Computed values

| Crystal | Space group | System | Theory | Remark | Result | measured |
|---|---|---|---|---|---|---|
| wurtzite Al₀.₇₅Sc₀.₂₅N doped with 2.08% Gd on the cation sites | - | stress-free, Al₃₅Sc₁₂GdN₄₈ SQS supercell, one configuration | r²SCAN+rVV10 | not checked against measurements | lattice constant a 3.233 Å; lattice constant c 5.021 Å | - |
| wurtzite Al₀.₆₇Sc₀.₃₃N co-doped with Zn (4.17% of cation sites) and Ti (4.17% of cation sites) | - | stress-free, Al₂₈Sc₁₆Ti₂Zn₂N₄₈ SQS supercell, one configuration | PBEsol | not checked against measurements | lattice constant a 3.286 Å; lattice constant c 4.967 Å | - |
| wurtzite AlN alloyed with Y at 8.33% of cation sites, where Y-containing and Y-free basal cation planes alternate | - | supercell of Al₄₄Y₄N₄₈, σij = 0 for all components | LDA | not checked against measurements | lattice constant a 3.147 Å; lattice constant c 4.992 Å | - |
| Cu2 In1 Zr1 | Fm3̄m, cubic | - | r2SCAN | - | lattice constant a 6.387 Å | a = 6.37 Å (diffraction) |
| perovskite-phase SrTiO₃ with Zr occupying 1 of the Ti sites in 4 formula units | - | (001) epilayer with +1% biaxial strain, sp. gr. P1, pseudocubic a ≤ b | r²SCAN+rVV10 | not checked against measurements; for one orientation of the dopants | lattice constant a 3.992 Å; lattice constant b 3.992 Å; lattice constant c 3.940 Å; volume per formula unit 62.80 Å³; mean bond angle at the anions that join octahedra 165.8 degrees; largest deviation of a cell angle from 90° 0.1 degrees | - |
| rutile TiO2 with 1 Mg for Ti and 1 interstitial Mg in 16 formula units | - | lowest arrangement found, stress-free, space group Cm, the ideal rutile cell's axes a ≤ b | r²SCAN+rVV10 | not checked against measurements; the rutile cell can't hold a distortion that may lower it | lattice constant a 4.615 Å; lattice constant b 4.711 Å; lattice constant c 2.944 Å; volume per formula unit 31.99 Å³; largest deviation of a cell angle from 90° 1.1 degrees | - |
| perovskite SrTiO3 with 1 Ba for Sr in 4 formula units | - | (001) film clamped to the lattice of SrRuO3, space group Pm, pseudocubic axes a ≤ b | PBEsol | not checked against measurements; for one orientation of the dopants | lattice constant a 3.900 Å; lattice constant b 3.900 Å; lattice constant c 3.940 Å; volume per formula unit 59.94 Å³; mean bond angle at the anions that join octahedra 175.3 degrees; largest deviation of a cell angle from 90° 0.1 degrees | - |
| MoSi2-type Hf2Cu | I4/mmm | - | RPBE | - | lattice constant a 3.207 Å; lattice constant c 11.315 Å | a = 3.164, c = 11.153 Å (C11b) |